marcasite-type osmium diphosphide (Pnnm) by DFT-PBEsol -> formation energy -0.60 eV atom⁻¹ [experimental value: formation enthalpy -33 kcal/mol (298 K)]
δ-titanium hydride by BEEF-vdW, with its ensemble's spread -> formation energy -0.39 eV atom⁻¹ [experimental value: formation enthalpy -130.3 kJ/mol (reaction calorimetry with H2 gas at 323 K)]